Calculated properties

At the SCAN level, YScAl2N4 (yttrium scandium aluminum nitride) (space group P4mm) shows a theoretical band gap of 0.6 eV. At the PBEsol level, rocksalt SrS (ε_biax = +2.4% in the (001) plane) shows a theoretical band gap of 2.3 eV. In the lab, unstrained SrS (Fm-3m) shows a band gap of 4.1 eV.